First-principles data

Sn3S2Se4 (space group #164) by DFT (r2SCAN) (remark: doubtful: it includes the strain energy of another functional's geometry) → energy of formation -0.44 eV/atom
CdZnSSe (space group R3m) by r2SCAN+SOC → energy of formation -0.82 eV/atom
WC-type NbN (space group P-6m2), -1% biaxial strain in the (10-10) plane by mBEEF → volume 10.5 Å³/atom; vs measured: unstrained NbN (P-6m2): volume 10.44 Å³/atom (diffraction)
Sc4Pd3PtBi4 (space group #215) by DFT (PBEsol) → shear modulus (Hill average) 42.20 GPa, Young's modulus (Hill average) 111.0 GPa, elastic constant C11 147.4 GPa, elastic constant C12 76.36 GPa, elastic constant C44 47.36 GPa, Poisson's ratio (Hill average) 0.315
Rh4As4SeS3 (space group #146) by DFT (PBEsol) → volume 16.3 Å³/atom
TiGeTe (space group #129) by DFT (PBEsol) → elastic constant C44 80.54 GPa, Poisson's ratio (Hill average) 0.216, longitudinal speed of sound in a polycrystal 5.165 km/s, transverse speed of sound in a polycrystal 3.110 km/s, elastic Debye temperature 385.3 K
Rb2Li2CaZnSe4 (space group #21), +3.38% shear, axes [010] and [001] by DFT (PBEsol) (remark: without LO-TO splitting) → top optical phonon 400 cm-1
TiCu5 (space group #65), in the TiPt5 lattice by DFT (PBEsol) → density of states within about 0.2 eV of the Fermi level 0.890 states/eV per atom
In4NP3 (space group #38) by DFT (PBEsol) → lowest optical phonon at the zone centre (negative if imaginary) 46.55 cm⁻¹
Ba2GeSe4 (space group #40), (001) in-plane biaxial strain of -2.4% by DFT (r2SCAN) → longest distance from Ba to its first shell of neighbours 3.945 Å, strain normal to the (001) plane 1.862 %
ScCuSeTe (space group #166) by DFT (PBEsol) → energy of formation -0.88 eV/atom
TiPd2 (space group I4/mmm), +1% uniaxial strain along [100] by LAK → density of states within about 0.2 eV of the Fermi level 0.584 states/eV per atom, mean Fermi velocity 3.301 10⁵ m/s, uniaxial stress, positive in tension -1.722 GPa